First-principles data

Calculations on trigonal HfTi2O6 [P312] with r²SCANh yield a calculated bandgap of 3.23 eV.
Calculations on rhombohedral La2MgNiO6 [R-3] with GGA-PBE yield a calculated bandgap of 1.22 eV.
With GGA-PBE, we obtain for monoclinic Na4EuSi2Te6 [C2] a calculated bandgap of 0.33 eV.
Calculations on monoclinic P2TeO7 [Cc] with DD-r²SCANH with spin-orbit coupling yield a calculated bandgap of 6.54 eV.
Calculations on Zr2MnH6 [I4/mmm] with r²SCAN yield a calculated bandgap of 0.00 eV.
Calculations on tetragonal Cu2CdSiSe4 [I-4] with HSEsol yield a calculated bandgap of 1.71 eV.
With HSE06, we obtain for monoclinic TlBSe2S [Cc] a calculated bandgap of 1.59 eV.
With r²SCANh, we obtain for triclinic Cu8B24S13 [P1] a calculated bandgap of 0.98 eV.
With HSE06, we obtain for cubic GdPdBi [F-43m] a calculated bandgap of 0.34 eV. In the lab, GdPdBi (F-43m) shows a band gap of 0.07 eV (polycrystal, thermal activation of resistivity above room temperature).
With HSE06, we obtain for monoclinic HgCdO2 [C2/m] a calculated bandgap of 1.93 eV.
Calculations on rhombohedral V2CoBe3 [R-3m] with r²SCAN yield a calculated bandgap of 0.00 eV.
Calculations on CrBr3 [R-3] with HSE06 yield a calculated bandgap of 3.01 eV. In experiments on it, the optical gap is 1.68 eV (4.2 K, optical absorption).
With vdW-DF2, we obtain for cubic PH4Cl [F-43m] a calculated bandgap of 3.17 eV.
Calculations on hexagonal Sr5CdPb3 [P63/mcm] with r²SCAN yield a calculated bandgap of 0.00 eV.
Calculations on tetragonal TlCoO2 [I-42d] with r²SCAN+rVV10 yield a calculated bandgap of 0.00 eV.
With r²SCAN+rVV10, we obtain for trigonal Sr2Zn2O(BO3)2 [P-3] a calculated bandgap of 3.23 eV.
Calculations on rhombohedral Mg2SbH [R-3m] with r²SCAN yield a calculated bandgap of 1.92 eV.
Calculations on orthorhombic sodium manganese trifluoride [Imma] with HSE06 yield a calculated bandgap of 4.74 eV.
Calculations on orthorhombic NiMnCl4 [Fdd2] with r²SCAN+U yield a calculated bandgap of 2.28 eV.
With HSE06, we obtain for orthorhombic calcium tetraboride [Pnma] a calculated bandgap of 0.26 eV.
With HSE06, we obtain for wolframite indium tantalate [P2/c] a calculated bandgap of 5.32 eV.
Calculations on chalcopyrite cadmium silicon arsenide [I-42d] (start: HSE06) with GW (G0W0@HSE06) yield a calculated bandgap of 1.77 eV. When it is measured, the band gap is 1.55 eV (chalcopyrite, at Γ).
With HSE06, we obtain for rhombohedral Li5BiS4 [R-3m] a calculated bandgap of 2.11 eV.
With HSE06, we obtain for triclinic SrPb2(PF6)F5 [P1] a calculated bandgap of 6.21 eV.
With HSE06, we obtain for tetragonal Rb2K8O5 [I4/m] a calculated bandgap of 3.03 eV.
Calculations on orthorhombic Sr2CaGeH2 [Cmcm] with r²SCANh yield a calculated bandgap of 1.09 eV.
Calculations on CaTaN2 [R-3m] with GGA-PBE yield a calculated bandgap of 0.00 eV.
Calculations on Au2ReCl6 [P21/m] with r²SCAN+rVV10 yield a calculated bandgap of 0.00 eV.
With r²SCAN, we obtain for orthorhombic LiYSiO4 [Pnma] a calculated bandgap of 5.56 eV.
With r²SCAN, we obtain for hexagonal V2W2GeC3 [P-6m2] a calculated bandgap of 0.00 eV.
With r²SCAN+rVV10, we obtain for triclinic NaLi2AlF6 [P-1] a calculated bandgap of 8.90 eV.
Calculations on orthorhombic titanium disulfide [Ibam] with HSE06 yield a calculated bandgap of 1.88 eV. Measurements on TiS2 (P-3m1) find a band gap of 0.2 eV (approximate, degenerate semiconductor).